Computed values

alpha-Sn (space group Fd-3m) | HSE06+D3 | isotropic shear modulus 28.6 GPa | isotropic Young's modulus 71.9 GPa | isotropic Poisson's ratio 0.256 | elastic constant C11 75.5 GPa | elastic constant C12 35.8 GPa | elastic constant C13 35.8 GPa; vs measured: C11 69 GPa (cubic, single crystal), C12 29.3 GPa (gray tin); Sn (I41/amd): shear modulus 19 GPa (single crystal); Sn (beta (white tin), I41/amd): Poisson's ratio 0.33; Sn (β (tetragonal), I41/amd): Young's modulus 44 GPa
rock salt NiO | rVV10 | isotropic shear modulus 76.9 GPa | isotropic Young's modulus 204 GPa | isotropic Poisson's ratio 0.324 | elastic constant C11 337 GPa | elastic constant C12 120 GPa | elastic constant C13 120 GPa; vs measured: shear modulus 90.8 GPa (at 298 K, from the elastic constants), Young's modulus 231.9 GPa (single crystal, 298 K), Poisson's ratio 0.28 (single crystal, 298 K), C11 344.6 GPa (bunsenite, single crystal, 298 K), C12 125 GPa (NaCl-type, 296 K)
orthorhombic CaZrO3 (space group Pnma) | HSEsol | isotropic shear modulus 98.2 GPa | isotropic Young's modulus 247 GPa | isotropic Poisson's ratio 0.260 | elastic constant C11 327 GPa | elastic constant C12 95.2 GPa | elastic constant C13 125 GPa; vs measured: Young's modulus 180 GPa (ceramic)
corundum-type V2O3 (space group R-3c) | PBE+D3 | isotropic shear modulus 98.8 GPa | isotropic Young's modulus 257 GPa | isotropic Poisson's ratio 0.301 | elastic constant C11 306 GPa | elastic constant C12 135 GPa | elastic constant C13 180 GPa; vs measured: shear modulus 81.2 GPa (α-Al2O3 type (trigonal), single crystal, 298 K, Hill average, ultrasonic pulse), Poisson's ratio 0.294 (α-Al2O3 type (trigonal), single crystal, 298 K, Hill average, ultrasonic pulse), C11 216 GPa (trigonal, single crystal, 293 K, ultrasonic), C12 71 GPa (trigonal, single crystal, 293 K, ultrasonic), C13 148 GPa (trigonal, single crystal, 293 K, ultrasonic)
BaV$_6$O$_{11}$ (space group No. 194) | r2SCAN+D3 | isotropic shear modulus 96.5 GPa | isotropic Young's modulus 251 GPa | isotropic Poisson's ratio 0.299 | elastic constant C11 358 GPa | elastic constant C12 176 GPa | elastic constant C13 129 GPa
chalcopyrite CdGeAs2 (space group I-42d) | BEEF-vdW | isotropic shear modulus 25.7 GPa | isotropic Young's modulus 65.6 GPa | isotropic Poisson's ratio 0.275 | elastic constant C11 74.4 GPa | elastic constant C12 36.1 GPa | elastic constant C13 37.9 GPa; vs measured: shear modulus 28 GPa, Young's modulus 76.2 GPa, Poisson's ratio 0.315, C11 94.5 GPa (tetragonal, single crystal, 298 K), C12 60.5 GPa (single crystal), C13 59.6 GPa (single crystal)
KPb$_2$Cl$_5$ (space group No. 14) | RPBE | isotropic shear modulus 4.19 GPa | isotropic Young's modulus 10.7 GPa | isotropic Poisson's ratio 0.277 | elastic constant C11 6.7 GPa | elastic constant C12 4.5 GPa | elastic constant C13 6.9 GPa; vs measured: shear modulus 11.1 GPa (G55, approximate), Young's modulus 24.9 GPa (E2, approximate)
cubic BaF2 (space group Fm-3m) | RPBE | isotropic shear modulus 21.5 GPa | isotropic Young's modulus 55.6 GPa | isotropic Poisson's ratio 0.296 | elastic constant C11 78.5 GPa | elastic constant C12 28.8 GPa | elastic constant C13 28.8 GPa; vs measured: shear modulus 25.2 GPa (295 K, Hill average of single-crystal elastic constants), Young's modulus 65 GPa, Poisson's ratio 0.303 (295 K, Hill average of single-crystal elastic constants), C11 92 GPa (298 K, adiabatic), C12 40 GPa
monoclinic Cu$_2$GeS$_3$ | PBE0 | isotropic shear modulus 35.4 GPa | isotropic Young's modulus 91.7 GPa | isotropic Poisson's ratio 0.295 | elastic constant C11 131 GPa | elastic constant C12 48.8 GPa | elastic constant C13 41.3 GPa
rock salt CsH (space group No. 225) | HSEsol | isotropic shear modulus 7.58 GPa | isotropic Young's modulus 18.3 GPa | isotropic Poisson's ratio 0.208 | elastic constant C11 26.7 GPa | elastic constant C12 2.3 GPa | elastic constant C13 2.3 GPa
rhombohedral Bi$_2$Te$_3$ (space group No. 166) | r2SCAN+rVV10 | isotropic shear modulus 18.3 GPa | isotropic Young's modulus 45.5 GPa | isotropic Poisson's ratio 0.243 | elastic constant C11 70.1 GPa | elastic constant C12 18.8 GPa | elastic constant C13 18.5 GPa; vs measured: shear modulus 18 GPa (polycrystal, 300 K, resonant ultrasound), Young's modulus 32.4 GPa (single crystal, bulk, nanoindentation), C11 68.47 GPa (single crystal, 300 K, sound velocity), C12 21.8 GPa (280 K, ultrasound), C13 27.04 GPa (single crystal, 300 K, sound velocity)
alpha-BiB$_3$O$_6$ | r2SCAN+D3 | isotropic shear modulus 35.8 GPa | isotropic Young's modulus 88.2 GPa | isotropic Poisson's ratio 0.230 | elastic constant C11 237 GPa | elastic constant C12 67.7 GPa | elastic constant C13 71.1 GPa